Simulation summary

We ran DFT-r2SCAN on tetragonal MgPuSb2 (space group #129) and found that its calculated bandgap energy is 0.00 eV. We ran DFT-r2SCAN on monoclinic In6Ba8O17 (space group #12) and found that its calculated bandgap energy is 0.94 eV. When InSe (space group P-3m1) is calculated with r²SCAN+rVV10, the calculated bandgap energy is 0.62 eV. Experiment gives InSe (phase not stated) a band gap of 1.2 eV (direct, bulk). When monoclinic TaTiLuO6 (space group #14) is calculated with DFT-HSE06, the calculated bandgap energy is 5.19 eV. We ran DFT-HSE06 on trigonal CeLi2N2 (space group #164) and found that its calculated bandgap energy is 2.76 eV. We ran DFT-HSE06 on tetragonal AgSc3N (space group #140) and found that its calculated bandgap energy is 0.00 eV. We ran GW (G0W0@HSE06) on ZnScGaO4 (space group R3m) (start: HSE06) and found that its calculated bandgap energy is 5.20 eV. We ran GW (G0W0@r²SCAN) on tetragonal DySeF (space group #129) (start: r²SCAN) (remark: 4f levels left out) and found that its calculated bandgap energy is 2.29 eV. We ran DD-RSH-CAM with spin-orbit coupling on orthorhombic Cd2MgSe2S (space group #36) and found that its calculated bandgap energy is 3.08 eV. We ran DD-r²SCANH with spin-orbit coupling on tetragonal AlZn2AgO4 (space group #121) and found that its calculated bandgap energy is 2.83 eV. When triclinic CdGe2O5 (space group #2) is calculated with an optimally tuned hybrid with spin-orbit coupling, the calculated bandgap energy is 4.40 eV. When Cs16Ag8Sc7AlBr48 (space group Fm-3m) is calculated with HSEsol, the calculated bandgap energy is 3.75 eV. When hexagonal ZnBaOTe (space group #186) is calculated with DD-r²SCANH with spin-orbit coupling, the calculated bandgap energy is 3.35 eV. We ran DFT-HSE06 on YCuTe2 (space group P2/m) and found that its calculated bandgap energy is 0.78 eV. In the lab, YCuTe2 (low-temperature trigonal, P-3m1) shows a band gap of 0.6 eV (ceramic). When AgMg2AlTe4 (space group I-42m) is calculated with DFT-r2SCAN, the calculated bandgap energy is 2.31 eV. When Si2(CN2)N2 (space group Aea2) is calculated with DFT-HSE06, the calculated bandgap energy is 5.77 eV. We ran G0W0 with spin-orbit coupling on monoclinic ZnMg4O5 (space group #12) and found that its calculated bandgap energy is 6.52 eV. We ran DFT-HSE06 on triclinic Ag16Hg8Ge7RuS32 (space group #1) and found that its calculated bandgap energy is 1.34 eV. We ran DFT-HSE06 on monoclinic La3O7P (space group #12) and found that its calculated bandgap energy is 5.57 eV. When Ag2HgGeTeSe3 (space group Cm) is calculated with QSGW, the calculated bandgap energy is 0.58 eV. We ran DD-r²SCANH with spin-orbit coupling on orthorhombic Ag2GeSeS2 (space group #36) and found that its calculated bandgap energy is 1.55 eV. When orthorhombic AgB3O5 (space group #33) is calculated with DFT-r2SCAN, the calculated bandgap energy is 2.71 eV. When α'-Sr2SiO4 (space group Pnma) is calculated with DFT-HSE06, the calculated bandgap energy is 6.21 eV. When monoclinic Ge2SiSe6 (space group #15) (start: r²SCAN) is calculated with GW (G0W0@r²SCAN), the calculated bandgap energy is 2.36 eV. We ran evGW0 on orthorhombic AlInO2 (space group #33) and found that its calculated bandgap energy is 2.39 eV. When Rb2HgTe2 (space group Ibam) is calculated with G0W0 with spin-orbit coupling, the calculated bandgap energy is 2.34 eV. When monoclinic GaFeMn4 (space group #12) is calculated with r²SCAN+rVV10, the calculated bandgap energy is 0.00 eV. We ran r²SCAN+rVV10 on perovskite TaKO3 (spin-unpolarized) and found that its calculated bandgap energy is 2.62 eV. In the lab, TaKO3 (perovskite, cubic, Pm-3m) shows a band gap of 3.65 eV (77 K, second of two analyses, Faraday effect). We ran DFT-HSE06 on orthorhombic ErAsTe (space group #62) (remark: 4f levels left out) and found that its calculated bandgap energy is 0.54 eV. When Ba8MgSn7O16 (space group Cm) is calculated with r²SCANh, the calculated bandgap energy is 1.99 eV. When BaCa2Si3O9 (space group P-1) is calculated with DFT-HSE06, the calculated bandgap energy is 6.50 eV. When SrLaMnTaO6 (space group Pc) is calculated with DFT-r2SCAN, the calculated bandgap energy is 2.29 eV.